First-principles data

compound  symmetry  system  method  remark  result  measured
Ba6RhPd2Au  R3  neutral interstitial nitrogen (N(i)), 30 atoms per supercell, pure elements as reference  r2SCAN+SOC  doubtful: it includes the strain energy of another functional's geometry  defect formation enthalpy ΔH_f -0.81 eV  -
BPSe4  I-4  -  PET-OMat-S (machine-learned potential)  -  B_0 26 GPa  -
ordered YAs0.2Sb0.8  I4/mmm  -  r2SCAN+rVV10  -  density of states within about 0.2 eV of the Fermi energy 0.095 states/eV per atom  -
RbAuCl4  C2/c  Cd substituting for Au, 1 in 6  r²SCAN  -  net spin magnetisation per cell 1 Bohr magnetons; maximum spin magnetic moment on a single atom 0.195 Bohr magnetons  -
CoNi3B4  Cm  -  GGA-PBEsol  -  cell volume per atom 7.8 A^3/atom  -
NbIr  P4/mmm  scandium substituting for niobium (Sc(Nb)), 1 of 16 replaced  TASK  -  density of states within about 0.4 eV of the Fermi energy 0.756 states/eV per atom  -
Hf2Pt3Pd  P4mm  -  GGA-PBEsol  -  lowest zone-center optical phonon frequency (negative if imaginary) 70.08 cm-1  -
NiAuIn4(101) surface  P4/mmm  film thickness 7.3 Å  HSE12  -  calculated electronic band gap 0.00 eV  -
Fe3Al2Si  P-3m1  zinc substituting for silicon (Zn(Si)), 1 of 9 replaced  BEEF-vdW  doubtful: it includes the strain energy of another functional's geometry  substitution energy 1.96 eV  -
Mg2ZrPt3  P-3m1  indium substituting for magnesium (In(Mg)) (site 3 of 3), 1 of 12 replaced  SevenNet-l3i5 (machine-learned potential)  -  substitution energy 0.24 eV  -
SrAuZnSi2(100) surface  I-4m2  film thickness 8.5 Å  HSE  -  density of states within about 0.2 eV of the Fermi energy 0.298 states/eV per atom  -
MnGaB(100) surface  Cmmm  film thickness 8.4 Å  HISS  doubtful  vacuum work function 4.36 eV  -
RhPoBr  C2/m  sheet, 3 layers  PET-MAD-S 1.6+D3(BJ) (machine-learned potential)  -  cleavage energy E_cl 0.47 J/m^2  -
orthorhombic tungsten phosphide(010) surface  -  film thickness 9.7 Å  optB88-vdW  -  calculated electronic band gap 0.00 eV  bulk WP (Pnma): band gap 0 eV (a metal, no gap)
NiAs-type titanium monoselenide  -  bismuth substituting for titanium (Bi(Ti)), 1 of 18 replaced  r²SCAN  -  substitution energy 4.74 eV  -
VNbO4(100) surface  P-42_1m  film thickness 7.0 Å  GGA-PBEsol  -  net magnetic moment μ 0.22 μB/atom  -
Ta2WMoO11  R3m  2D sheet, layer number N = 1  HSE  -  m_e* 0.61 m_0  -
GdS2  P21/c  (001) surface, 11.6 Å film  r²SCAN  -  surface energy σ 0.82 J/m^2  -
Zr3NbC2N2  R-3m  (11-20) surface, 6.4 Å film  HSE12  -  vacuum work function 3.15 eV  -
InAl2P2As  P6_3mc  sulfur substituting for arsenic (S(As)), 1 of 8 replaced  SCAN+rVV10  doubtful: it includes the strain energy of another functional's geometry  substitution energy -0.26 eV  -
Pt2NiIn4(10-11) surface  R-3m  film thickness 7.2 Å  r²SCAN  -  density of states within about 0.2 eV of the Fermi energy 0.512 states/eV per atom  -
Ti6ZnGa  P4/mmm  neutral Zn-on-Ti antisite (next to 4 Ga and 8 Ti), 32-atom cell  MS1  -  density of states within about 0.4 eV of the Fermi energy 1.076 states/eV per atom  -
TaMo2CrN2  P4mm  neutral nitrogen monovacancy (V(N)) (next to 4 Cr, 1 Mo and 1 Ta), supercell size: 24 atoms  HSE  doubtful  net spin magnetisation per cell 8.787 Bohr magnetons; maximum spin magnetic moment on a single atom 2.970 Bohr magnetons  -
Fe3In2Si3  P-1  -  GGA-PBEsol  -  cell volume per atom 13.7 A^3/atom  -